SrGd2O4 (Pnma) | HSE06 hybrid DFT | ΔE_f -3.31 eV atom⁻¹
chalcopyrite copper gallium telluride | HSE06+D3 | HSE06 bulk modulus 61 GPa | elastic shear modulus μ at the HSE06 level 28 GPa | HSE06 Young's modulus 73 GPa | average elastic wave velocity v_m 2.387 km/s | G_min 17.6 GPa; vs experiment: bulk modulus 51.5 GPa (from speeds of sound), Young's modulus 60.4 GPa (chalcopyrite, ultrasound), mean speed of sound 2.312 km/s (Debye average of the speeds of sound)
SmHfF7 (P2_1) | r²SCAN+rVV10 | ρ 5.46 g/cc | E_hull (compound itself excluded from the hull) 51 meV/atom
Y13Co2 (P-1) | r2SCAN meta-GGA | shear elastic modulus 23 GPa | elastic modulus (E) 58 GPa
Al2CS (I-42d) | diffusion Monte Carlo on cohesion (with LDA's fixed nodes, against r²SCAN) | change in cohesive energy on going from DFT to diffusion QMC -0.01 eV atom⁻¹
MgGe(BO3)2 (R-3) | r2SCAN meta-GGA | calculated band gap 5.40 eV
ordered ZnGeAs0.5P1.5 (C2), (001) face | r2SCAN meta-GGA | E_surf 0.86 J m-2
Heusler Co2MnSb (Fm-3m), (331) surface | r2SCAN meta-GGA | work function φ 4.23 eV
TiMn (Pm-3m), no spin | r2SCAN meta-GGA | ρ 6.58 g/cc | atomization energy per atom 3.99 eV atom⁻¹ | DOS at the Fermi level 0.957 per eV per atom
Tl3PmS3 (P2_1/m), (101) face | r²SCAN+rVV10 | E_surf 0.25 J m-2
rock salt scandium antimonide (Fm-3m), (100) face | r2SCAN meta-GGA | E_surf 0.59 J m-2
InSiS3 (P1) | r2SCAN meta-GGA | average volume per atom 24.4 Å3/atom
CaAgAs (P-62m), (11-21) face | r2SCAN meta-GGA | E_surf 0.83 J m-2
NaHgSb (P6_3mc) | r2SCAN meta-GGA | average volume per atom 26.2 Å3/atom
Mn5Co3 (Im-3m) | r2SCAN meta-GGA | ρ 7.69 g/cc | E_hull (compound itself excluded from the hull) 71 meV/atom | atomization energy per atom 3.94 eV atom⁻¹ | DOS at the Fermi level 0.16 per eV per atom
V5GaC2 (Amm2), without spin polarization | r2SCAN meta-GGA | ρ 6.19 g/cc | atomization energy per atom 5.60 eV atom⁻¹ | DOS at the Fermi level 0.806 per eV per atom
BeGeN2 (Pna21), (100) surface | r2SCAN meta-GGA | E_surf 2.19 J m-2
InAlTe3 (Cm) | r²SCAN+rVV10 | ρ 5.14 g/cc | E_hull (compound itself excluded from the hull) 10 meV/atom | atomization energy per atom 3.24 eV atom⁻¹
NbNi3 (Pmmn) | PBEsol+DMFT at 600 K with a fixed double counting | minimum of the magnetic-ion character at the VBM and at the CBM (DMFT, 0 if gapless or if the gap is set by a wide band) 0.00 %
BaTi(PO4)2 (C2/m), (001) face | r2SCAN meta-GGA | E_surf 0.73 J m-2
Sb8Se3 (R-3m) | rev-vdW-DF2 | ΔE_f -0.11 eV atom⁻¹
Li4Ti7O16 (Pnnm) | r²SCAN+U | average volume per atom 10.7 Å3/atom
Pd2HfIn (Fm-3m) | r2SCAN meta-GGA | average volume per atom 17.5 Å3/atom
ordered CuBSe1.5S0.5 (C2), (101) face | r2SCAN meta-GGA | E_surf 0.38 J m-2